Calculated properties

Task: estimate the EV93 result for Sn2Ge2SeTe3 (space group Pm).
Answer: theoretical band gap 0.45 eV

Q: What does PBEsol give for Cu2TiO4 (space group Fd-3m)?
A: The theoretical band gap is 0.00 eV.

Task: estimate the HSE06 result for HfPdAuAl (space group F-43m).
Answer: theoretical band gap 0.00 eV

Task: estimate the HISS result for Pt5S (space group C2/m).
Answer: theoretical band gap 0.00 eV

Q: What does DD-RSH-CAM give for CsRbLa2O4 (space group P-6m2) (-3% uniaxial strain along [1-100], other dimensions held)?
A: The theoretical band gap is 5.59 eV.

Q: What does DD-RSH-CAM give for Ta3NbO10 (space group P1)?
A: The theoretical band gap is 5.17 eV.

Task: estimate the HSE06 result for GeTi2C2Sn (space group I-4m2) (in the GeSi2C2Sn lattice).
Answer: theoretical band gap 0.00 eV

Q: What does HSE06 give for MgGa2GeO6 (space group R3) (in the MgGa2SnO6 lattice)?
A: The theoretical band gap is 4.10 eV.

Task: estimate the MS-PBEl result for Zn4N (space group Pm-3m).
Answer: theoretical band gap 0.00 eV

Q: What does HSE06 give for NpRu2 (space group Fd-3m) (remark: doubtful)?
A: The theoretical band gap is 0.00 eV.

Task: estimate the HSE06 result for RbLaS2 (space group P6_3/mmc) (in the RbYbS2 lattice).
Answer: theoretical band gap 3.05 eV
In the lab, RbLaS2 (R-3m) shows a band gap of 3.84 eV (doped, band edge in photoluminescence excitation).

Q: What does HISS give for Y4STe5 (space group C2/m) (remark: doubtful)?
A: The theoretical band gap is 0.47 eV.

Q: What does M11 give for C8H10N2Se6 (space group P1) (remark: doubtful)?
A: The theoretical band gap is 3.98 eV.

Q: What does PBEsol give for Ti2Fe3Al (space group P4/mmm) (in the V2Fe3Al lattice)?
A: The theoretical band gap is 0.00 eV.

Q: What does HSE06 give for HfFeH (space group Pmma)?
A: The theoretical band gap is 0.00 eV.

Q: What does r2SCAN+SOC give for BaMg2Si2O7 (space group C2/c) ((001) biaxial strain, ε = +3%)?
A: The theoretical band gap is 5.13 eV.